With MACE-MPA-0 (machine-learned potential), we obtain for Ru2LiNaSe6 (space group C2, no. 5) an average volume per atom of 21.5 Å3/atom.

Calculations on Sn2Zn2CaBa (space group Imm2, no. 44) (at 1 GPa) with DFT (PBEsol) yield an average volume per atom of 26.8 Å3/atom.

With SG4, we obtain for Ga3NbZr4 (space group I4/mmm, no. 139) an average volume per atom of 18.6 Å3/atom.

Calculations on SrPbMo2O8 (space group I-4) (-0.8% uniaxial strain along [001]) with hybrid DFT (HSE06) yield an average volume per atom of 14.9 Å3/atom.

As measured, unstrained Cu2As2O7 (C2/c) has a volume of 12.40 Å³/atom (293 K, diffraction). With DFT (PBEsol), we obtain for Cu2As2O7 (space group C2/m, no. 12) (-1.6% uniaxial strain along [001]) an average volume per atom of 12.4 Å3/atom.

Calculations on CdCaPH (space group P63mc, no. 186) (-2% biaxial strain in the (0001) plane) with r2SCAN-L yield an average volume per atom of 18.6 Å3/atom.

Calculations on InPd2Pt3 (space group Fddd, no. 70) with DFT (PBEsol) yield an average volume per atom of 15.4 Å3/atom.

Calculations on VBiBa2N4 (space group P4mm, no. 99) (at 8 GPa) with PET-OMat-S (machine-learned potential) yield an average volume per atom of 17.1 Å3/atom.